Si2GeSn [P3m1]; GFN1-xTB (tight binding); mean atomic volume 25.1 A^3/atom
rhombohedral Ta₄MoC₅ [R3̄m], (101̄0) plane strained biaxially by +1.5%; PBEsol; mean atomic volume 11.0 A^3/atom
MgCdW2O6 [Pmn21], -3.6% biaxial strain in the (010) plane; PET-OMAD-S (machine-learned potential); mean atomic volume 10.5 A^3/atom
orthorhombic PtPb₄ [Ccce]; r²SCAN; mean atomic volume 27.7 A^3/atom [experiment: PtPb4 (P4/nbm): volume 26.55 Å³/atom (diffraction)]
tetragonal MgZn₂Te₃ [P4̄m2]; PET-MAD-S 1.6 (machine-learned potential); mean atomic volume 30.1 A^3/atom
orthorhombic Hf₂ZrTiO₈ [C222]; PBE; mean atomic volume 13.6 A^3/atom
Cs2PdBr4 [P4/mmm]; PBEsol; mean atomic volume 40.8 A^3/atom
orthorhombic ZrPtSi₂ [Pmc2₁], +2% strain applied along the [010] axis; rSCAN; mean atomic volume 16.6 A^3/atom
cubic Cs₃ScBr₆ [Fm3̄m]; PET-OMAD-S (machine-learned potential); mean atomic volume 41.8 A^3/atom
Hg5SeTe4 [R3m]; PET-OMAD-S (machine-learned potential); mean atomic volume 33.5 A^3/atom
RbRu4O8 [I4/m], +3.6% biaxial strain in the (001) plane; PBEsol; mean atomic volume 12.4 A^3/atom
tetragonal RuNiAl₂ [P4/mmm], -1% strain applied along the [100] axis; PET-OMat-S (machine-learned potential); mean atomic volume 12.8 A^3/atom
LiCu2F5 [Cmcm], +1.2% uniaxial strain along [001]; MACE-MPA-0 (machine-learned potential); mean atomic volume 12.9 A^3/atom
trigonal YGa₂N₃ [P3̄m1]; rSCAN; mean atomic volume 11.1 A^3/atom
trigonal Ga₅AlP₆ [P3m1], +1% strain applied along the [11̄00] axis; MACE-MPA-0 (machine-learned potential); mean atomic volume 21.1 A^3/atom
tetragonal FePt₂Ni [P4/mmm], pressurized to 3 GPa; EAM (force field); mean atomic volume 12.5 A^3/atom